## Hf<sub>2</sub>TiSnS<sub>8</sub>, two-dimensional crystal, +1.5% in-plane uniaxial strain perpendicular to the shortest lattice vector, other dimensions fixed
DFT (PBEsol) results
remark: doubtful: the differences between the cells may be largely numerical noise or rounding
mean electron effective mass: 0.35 electron masses

## WTe2, sheet
DFT (PBEsol) results
calculated smallest direct gap: 1.184 eV

## Bi<sub>2</sub>S<sub>3</sub>, two-dimensional crystal
HSE06@PBE results
calculated band gap: 1.7 eV

## trigonal CV<sub>2</sub> [P-3m1, No. 164]
GFN1-xTB (tight binding) results
remark: without LO-TO splitting
highest zone-center phonon frequency: 424 cm⁻¹

## rutile-type FeF<sub>2</sub>, -0.5% [001] uniaxial strain
DFT (PBE) results
volume: 12 Å³ per atom
measured: unstrained FeF2 (P42/mnm): volume 12.16 Å³/atom (diffraction)

## monoclinic BiAlO<sub>3</sub> [C2/m, No. 12]
MACE-MPA-0 (machine-learned potential) results
formation energy: -2.1 eV per atom

## hexagonal CdPbSi [P6<sub>3</sub>/mmc, No. 194]
PET-MAD-S 1.6 (machine-learned potential) results
formation energy: 0.5 eV per atom

## monoclinic Mo<sub>3</sub>Ag [P2/m, No. 10], -1.5% [100] uniaxial strain
DFT-LDA results
volume: 15 Å³ per atom